First-principles data

orthorhombic NiMnP(010) surface (Pnma, no. 62), film 3.4 angstroms in thickness; PBE; work function: 4.33 eV
MgO, (110) slab, ~12 Å thick, outermost Mg replaced by Co; PBEsol; work function: 4.81 eV
orthorhombic AlCuH4(100) surface (Cmmm, no. 65), film 11.8 angstroms in thickness; PBE; work function: 4.20 eV
monoclinic CuP2(001) surface (P2_1/c, no. 14), film 3.4 angstroms in thickness; PBEsol; work function: 5.22 eV
cubic TaC(001) surface, film 4.4 angstroms in thickness; revPBE; work function: 3.17 eV [experiment: work function = 4.3 eV ((001) face, experiment quoted from Aizawa)]
WSeS, point defect As_Se in a sheet, 25% As-doped; PBE+rVV10L (remark: doubtful); work function: 5.39 eV
zinc-blende FeN(110) surface (F-43m, no. 216), film 10.3 angstroms in thickness; r2SCAN (remark: doubtful); work function: 4.89 eV
CoSi2, (110) slab, approximately 9 Å thick; vdW-DF-C09; work function: 4.86 eV
rhombohedral CSi3(11-20) surface (R3m, no. 160), film 5.0 angstroms in thickness; WC; work function: 4.96 eV
NiCoO2 (R-3m), (11-20) surface, 7.0 Å film; PBEsol; work function: 4.58 eV
tetragonal Al4CuAu(100) surface (I422, no. 97), film 12.3 angstroms in thickness; PBE+D3; work function: 4.29 eV
trigonal VNbN2(11-20) surface (P3m1, no. 156), film 7.8 angstroms in thickness; PBE; work function: 3.88 eV
orthorhombic FeTeS(100) surface (Pmn2_1, no. 31), film 7.2 angstroms in thickness; PBE (remark: doubtful); work function: 4.67 eV
orthorhombic Sn2CuPt(010) surface (Pnnm, no. 58), film 3.5 angstroms in thickness; LDA; work function: 4.59 eV
monoclinic AlSc2N3(010) surface (C2/c, no. 15), film 4.6 angstroms in thickness; PBEsol; work function: 3.55 eV
tetragonal NiFe4(110) surface (I4/m, no. 87), film 4.4 angstroms in thickness; PBEsol; work function: 4.14 eV
monoclinic AuNi2(100) surface (C2/m, no. 12), film 6.5 angstroms in thickness; PBE; work function: 5.10 eV
tetragonal WSi2(100) surface (I4/mmm, no. 139), film 4.8 angstroms in thickness; WC; work function: 5.03 eV [experiment: WSi2 (I4/mmm): work function = 4.7 eV (300 K)]
Ni4WHf, (100) slab, ~8 Å thick ({001} of the parent tetragonal lattice); SCAN; work function: 5.02 eV
tetragonal Cu2BaPAs(100) surface (I4mm, no. 107), film 8.2 angstroms in thickness; r2SCAN; work function: 4.15 eV
CrFeTe2 (P-3m1), (10-10) surface, 6.9 Å film; PBEsol; work function: 4.58 eV
monoclinic NiPd(001) surface (C2/m, no. 12), film 17.3 angstroms in thickness; LDA; work function: 5.20 eV
ZrC, (001) slab, ~9 Å thick, outermost Zr replaced by Ti; RPBE; work function: 4.35 eV
LaNiSnH2 (P63/mmc), (11-20) surface, 4.4 Å film; PBE; work function: 3.94 eV